DFT results

## Ge2SnCl7F [Cm]
HSE results
remark: doubtful: it includes the strain energy of another functional's geometry
Ge2SnF8–Ge2SnCl8 mixing energy (C2/m endmembers as reference): 10.47 meV/atom

## Heusler YAg2In
GGA-PBEsol results
lattice constant a: 6.872 Å
density ρ: 8.585 g/cc
mean NN distance: 2.976 Å
mean separation ⟨d⟩ between yttrium and its 8 closest neighbors: 2.976 Å
expt.: a = 6.914 Å (diffraction)

## Zr3NbC2N2 [P-6m2]
r²SCAN results
near-Fermi-level density of states (DOS, window half-width ≈ 0.2 eV): 0.356 states/eV per atom

## Sr3CaFe4O12 [P4/mmm], Fe-site Zn (Zn_Fe), 1 in 8
GGA-PBEsol results
remark: doubtful
ΔE_sub: 1.36 eV

## BaCaAs2 [P-6m2], (11-20) face, 11.8 Å film
HISS+SOC results
computed band gap E_g: 0.39 eV

## TiSi2-type RuAl2, Ru-site Fe (Fe_Ru), 1 in 16
HSE results
computed largest E_g near the Fermi energy: 0.626 eV
computed energy separation between the highest filled and lowest empty states: 0.626 eV
expt.: undoped RuAl2 (Fddd): band gap 0.3 eV (polycrystal, 95% dense, Arrhenius fit of resistivity above 500 K)

## HfVSi2O7 [C2], N substituting for O (site 1 of 4), 1 in 21
HISS results
computed largest E_g near the Fermi energy: 2.834 eV
computed energy separation between the highest filled and lowest empty states: 0.027 eV
cell spin magnetic moment: 8 μ_B
largest local magnetic moment (spin contribution): 2.450 μ_B

## RhPd4Ni4 [I4/mmm]
r²SCAN+rVV10 results
near-Fermi-level density of states (DOS, window half-width ≈ 0.2 eV): 0.984 states/eV per atom
spin polarization near the Fermi level: -74.20 %
largest local magnetic moment (spin contribution): 1.104 μ_B